Computed values

crystal; space group; system; experiment; method; remark; result
NiCoFe; Amm2, orthorhombic; +3% biaxial strain in the (001) plane, other dimensions held; unstrained Fe0.333Co0.333Ni0.333 (alloy, Fm-3m): saturation moment per atom 1.702 μB (5 K, SQUID magnetometry); GGA-PBEsol; -; magnetization M 1.62 Bohr magnetons per atom
ordered Sn0.3Ge0.3Si0.4; Imm2, orthorhombic; -; -; GGA-PBE; -; "unit cell dimension a 4.142 angstrom; lattice parameter b 4.172 angstrom; c-axis length 29.76 angstrom; density 4.433 g cm⁻³; ⟨d_NN⟩ 2.512 angstrom; minimum first-shell coordination distance d_min of Ge 2.468 angstrom"
Mn6InGaC2; P4/mmm; -; -; MACE-MPA-0 (machine-learned potential); without LO-TO splitting; ω_max(Γ) 582 cm^-1
Cu2YKO4; Amm2, orthorhombic; -; -; LDA; -; volume 12.7 Å^3/atom
GaB4P5; Cm; +2.4% biaxial strain in the (001) plane; -; GGA-PBEsol; -; electron band mass 0.31 m₀
Nb2TaCN2; Imm2, orthorhombic; -; -; r²SCAN; -; longest C bond length in the first coordination shell 2.195 angstrom
MgSiO3; Imm2, orthorhombic; started as Imm2; MgSiO3 (enstatite, Pbca): band gap 8.8 eV (300 K, normal-incidence specular reflectance); HSE06@PBE; -; theoretical band gap 6.55 eV
LaYTe6; Amm2; +1% biaxial strain in the (001) plane, other dimensions held; -; PBE+D3(BJ); doubtful; average DOS within approximately ±0.2 eV of the Fermi level 0.275 states/eV per atom
ordered Rb0.4K0.6Cl; C2/m, monoclinic; +2% biaxial strain in the (001) plane, other dimensions held; -; GGA-PBEsol; -; electron band mass 0.38 m₀
GaSc2N3; P-3m1, trigonal; +1% biaxial strain in the (0001) plane, other dimensions held; -; HSE; -; theoretical band gap 1.89 eV
PbLi8O6; R-3, rhombohedral; -; -; GGA-PBEsol; doubtful; directionally averaged hole effective mass (harmonic mean) 1.523 m₀
NbZrPbSnO6; Imm2, orthorhombic; +3% uniaxial strain along [100]; -; GGA-PBEsol; -; "average DOS within approximately ±0.2 eV of the Fermi level 0.276 states/eV per atom; strain-induced change in total energy 3.524 meV atom⁻¹; uniaxial stress (tension positive) 2.434 GPa"
ordered Sn0.2Ge0.8; I-4m2, tetragonal; -; -; SevenNet-l3i5 (machine-learned potential); -; "VRH shear modulus G 20.04 GPa; Young's modulus (Voigt–Reuss–Hill average) 53.69 GPa; second-order elastic constant C11 83.30 GPa; second-order elastic constant C12 40.26 GPa; second-order elastic constant C13 43.28 GPa; second-order elastic constant C33 81.72 GPa"
Ag3Li; Cmmm, orthorhombic; -; -; GGA-PBE; -; "average DOS within approximately ±0.2 eV of the Fermi level 0.298 states/eV per atom; average band velocity magnitude at E_F 10.59 10⁵ m/s"
CdSnF4; R-3m, rhombohedral; -; -; HSE06@PBE; -; theoretical band gap 3.28 eV
Cd2SnCuO4; P4mm; -; -; GGA-PBE; -; "density 6.582 g cm⁻³; ⟨d_NN⟩ 2.130 angstrom; unit cell dimension a 3.911 angstrom; c-axis length 7.769 angstrom; Cu-site bond length averaged over the 4 nearest neighbours 1.964 angstrom"
ZrSrO3; Cmcm, orthorhombic; -2.25% biaxial strain in the (001) plane, other dimensions held; -; GGA-PBEsol; -; theoretical direct gap E_g,dir 3.540 eV
BiCeBaNaO6; F-43m, cubic; -; -; GGA-PBEsol; -; heat of formation -2.20 eV per atom
AgRe; Cmmm, orthorhombic; -; -; PET-OMat-S (machine-learned potential); -; lowest optical phonon frequency at Γ (imaginary shown as negative) -57.25 cm^-1
perovskite CdCsF3; -; +2% biaxial strain in the (111) plane; -; r²SCAN; doubtful; directionally averaged hole effective mass (harmonic mean) 1.114 m₀
HfGe2; Cmcm, orthorhombic; -; band gap 0 eV (a metal, no gap); AM05+SOC; -; theoretical band gap 0.00 eV
Ga3PSb2; I-4m2, tetragonal; -; -; r²SCAN; without LO-TO splitting; ω_max(Γ) 323 cm^-1
Ca2AgAuP2; P-6m2; -; -; LDA; -; theoretical band gap 0.00 eV
ordered Cd0.5Zn0.5Te; P-4m2, tetragonal; -; -; GW (G0W0@PBE); -; theoretical band gap 1.33 eV
ordered In0.5Al0.5Sb; R3m, rhombohedral; -; -; RPBE+D3; -; theoretical direct gap E_g,dir 0.528 eV
GaB2N2P; Cm, monoclinic; at 15 GPa; -; rev-vdW-DF2; -; volume 10.5 Å^3/atom
MoSeTe; -; 2D sheet, +2.4% biaxial strain in its plane; -; GGA-PBEsol; -; "directionally averaged hole effective mass (harmonic mean) 0.608 m₀; strain-induced change in total energy 13.27 meV atom⁻¹; average in-plane stress σ_2D (+ tensile, − compressive) 2.712 N/m"
Nb2CdLi2O7; I4/mmm, tetragonal; -; -; MACE-MPA-0 (machine-learned potential); -; heat of formation -2.30 eV per atom
TiW2NbO8; P2/m; +2% biaxial strain in the (010) plane; -; GGA-PBE; -; average DOS within approximately ±0.4 eV of the Fermi level 0.467 states/eV per atom
InSbTe3; -; sheet, -1% uniaxial strain along a shortest lattice vector; -; GGA-PBE; doubtful: the cells may differ in a second way, such as a distortion that only some of them made, so their differences needn't come from the stated change; "⟨d_NN⟩ 2.950 angstrom; vertical distance between the top and bottom atoms 7.191 angstrom; minimum first-shell coordination distance d_min of In 2.877 angstrom; longest In bond length in the first coordination shell 3.753 angstrom; in-plane transverse strain 2.196 %"
Al2PSb; P3m1; -0.5% uniaxial strain along [11-20]; -; MS2; -; directionally averaged hole effective mass (harmonic mean) 0.301 m₀
PbSi4C5; R3m, rhombohedral; -; -; LDA; -; directionally averaged hole effective mass (harmonic mean) 0.612 m₀